Calculations on zinc molybdenum oxide (Zn$_{3}$MoO$_{6}$) [R3] (-2% isotropic strain within the (0001) plane) with DFT-PBEsol yield a computed band-gap energy of 1.77 eV.

With DFT-r2SCAN, we obtain for Sn$_{3}$Si$_{3}$GeC$_{3}$ [Cm] a formation energy from the elements of 0.45 eV/atom.

Calculations on aluminum antimonide (AlSb) [P6$_{3}$/mmc] (-2% isotropic strain within the (0001) plane) with MACE-MPA-0 (machine-learned potential) yield a strain energy of 3.069 meV/atom and a mean biaxial stress (tension positive) of -1.055 GPa.

With PBEsol+DMFT, we obtain for Sc$_{3}$Rh$_{2}$Zn intermetallic [P4/mmm] a maximum dynamically screened moment of a d shell in the paramagnetic state of 0.018 μ_B, a maximum equal-time d-shell moment of 1.185 μ_B and a quasiparticle mass renormalisation of 1.030.

With DFT-PBEsol, we obtain for ordered Cd$_{0.75}$Zn$_{0.25}$O [Cmmm] (remark: without LO-TO splitting) an ω$_{max}$(Γ) of 479 cm^-1.

Calculations on Be2CdS2Se [Cmc21] with DFT-r2SCAN yield a lattice parameter a of 11.38 Å, a lattice parameter b of 6.429 Å, a unit-cell edge length c of 5.987 Å, a mass per unit volume of 4.146 g/cm3, a mean distance to the closest neighbouring atom of 2.212 Å and a mean separation ⟨d⟩ between beryllium and its 4 closest neighbors of 2.157 Å.

With DFT-r2SCAN, we obtain for Cs$_{2}$Cd$_{2}$F$_{4}$BrCl [I4mm] (keeping the Rb$_{2}$Cd$_{2}$F$_{4}$BrCl lattice) a computed band-gap energy of 3.67 eV.

Calculations on hafnium tantalum niobium carbide (HfTaNb$_{2}$C$_{4}$) [Cmmm] with DFT (LDA) (remark: doubtful: it includes the strain energy of another functional's geometry) yield a formation energy from the elements of -0.80 eV/atom.

With DD-RSH-CAM, we obtain for ordered Mg$_{0.75}$Hg$_{0.25}$S [P-43m] (at 1 GPa) a computed band-gap energy of 3.63 eV.

With SevenNet-0 (machine-learned potential), we obtain for Ga$_{3}$AlP$_{2}$Sb$_{2}$ [P3m1] a lowest zone-centre optic mode frequency (negative when imaginary) of 28.12 cm^-1.

Calculations on VNiGa intermetallic [I4mm] (keeping the VRuGa lattice) with HSE03 yield a computed band-gap energy of 0.00 eV.

With DFT-PBEsol, we obtain for rubidium silver chloride (Rb$_{2}$AgCl$_{7}$) [I4/mmm] a mean atomic volume of 28.7 Å³/atom.

With DFT-PBEsol, we obtain for Nb$_{3}$IrNi$_{2}$ intermetallic [P4/mmm] a mean atomic volume of 14.5 Å³/atom.

With DFT-r2SCAN, we obtain for CdSn$_{2}$Se$_{2}$Te [P3m1] (ε$_{biax}$ = +3% in the (0001) plane, all other strains zero) (remark: without LO-TO splitting) an ω$_{max}$(Γ) of 142 cm^-1.

With optB86b-vdW, we obtain for ScZrCuZn intermetallic [P4mm] (remark: doubtful: it includes the strain energy of another functional's geometry) a formation energy from the elements of -0.26 eV/atom.

With Stillinger-Weber (force field), we obtain for ordered ZnSe$_{0.5}$Te$_{0.5}$ [I-42d] a bulk modulus of 75 GPa.

With evGW0@r²SCAN, we obtain for Li$_{2}$TlAsI$_{6}$ [R-3] (uniaxial strain ε = +2% along [0001]) a computed minimum direct band gap of 3.383 eV.

Calculations on Ca$_{3}$STe$_{2}$ [I4/mmm] with MN15 yield a computed band-gap energy of 3.65 eV.

With DFT-HSE06, we obtain for ordered MgS$_{0.5}$Se$_{0.5}$ [I-42d] a computed minimum direct band gap of 3.959 eV.

Calculations on magnesium titanium oxide (MgTiO$_{3}$) [Cmcm] with DD-r²SCANH+SOC yield a computed band-gap energy of 4.06 eV. In the lab, MgTiO3 (geikielite, R-3) shows a band gap of 3.7 eV.

With DFT-PBEsol, we obtain for ordered In$_{0.25}$Ga$_{0.75}$As [P-4m2] a lowest zone-centre optic mode frequency (negative when imaginary) of 50.93 cm^-1, a directionally averaged lattice thermal conductivity κ$_{L}$ at 300 K of 18.29 W/mK, a lattice thermal conductivity perpendicular to the c axis at 300 K of 19.73 W/mK, a c-axis κ$_{lat}$ at 300 K of 15.40 W/mK and a mean κ$_{lat}$ of the monoisotopic crystal at T = 300 K of 18.45 W/mK.

Calculations on CoPtF6 [R-3] (+1.6% biaxial strain in the (10-10) plane, other dimensions held) with DFT-r2SCAN yield a max. atomic spin moment m$_{s}$ of 2.691 μ_B, a strain energy of 2.262 meV/atom and a mean biaxial stress (tension positive) of 1.786 GPa.

Calculations on delafossite CuAlO$_{2}$ [R-3m] with DFT-PBEsol (remark: without LO-TO splitting) yield an ω$_{max}$(Γ) of 753 cm^-1. Experiment gives it a highest zone-centre phonon of 767.2 cm⁻¹ (rhombohedral delafossite, Raman spectroscopy).

With DFT-r2SCAN, we obtain for lanthanum rhodium platinum boride (LaRh$_{2}$PtB) [P4/mmm] an ab-plane electron-phonon resistivity at 300 K of 16.93 μΩ cm, a ρ$_{c}$ (phonon-limited, 300 K) of 28.50 μΩ cm, an electron-phonon coupling constant λ of 0.154 and a conduction-electron mean free path at 300 K of 42.38 nm.

With DFT-PBEsol, we obtain for Al$_{3}$PSb$_{2}$ [P3m1] (at 4.5 GPa) a change in cell volume of -6.245 %.

Calculations on Mo₂MnVPt₄ [Cmmm, orthorhombic] with AM05 (remark: doubtful: it includes the strain energy of another functional's geometry) yield a formation energy from the elements of -0.33 eV/atom.

With WC, we obtain for CoPt$_{8}$ intermetallic [I4/mmm] a magnetization M of 0.44 Bohr magnetons per atom.

Calculations on TiNb$_{2}$Cr intermetallic [P4/mmm] with DFT-PBEsol yield a lowest zone-centre optic mode frequency (negative when imaginary) of 91.16 cm^-1.

Calculations on ordered Pt$_{5}$Sn$_{0.5}$Ge$_{0.5}$ [P-1] with AM05 yield a density of electronic states g(E) within roughly 0.4 eV on either side of the Fermi level of 0.825 states/eV per atom.

Calculations on InGa$_{5}$Se$_{5}$S [Cm] (at 1 GPa) with HSE06+D3(BJ) yield a computed minimum direct band gap of 1.764 eV.

With DFT-HSE06, we obtain for Hg$_{2}$GeSiAs$_{4}$ [I-42m] (keeping the Cd$_{2}$GeSiAs$_{4}$ lattice) a density of electronic states g(E) within roughly 0.2 eV on either side of the Fermi level of 0.060 states/eV per atom.

With DFT-r2SCAN, we obtain for magnesium zinc telluride (MgZn$_{2}$Te$_{3}$) [P-4m2] a formation energy from the elements of -0.72 eV/atom.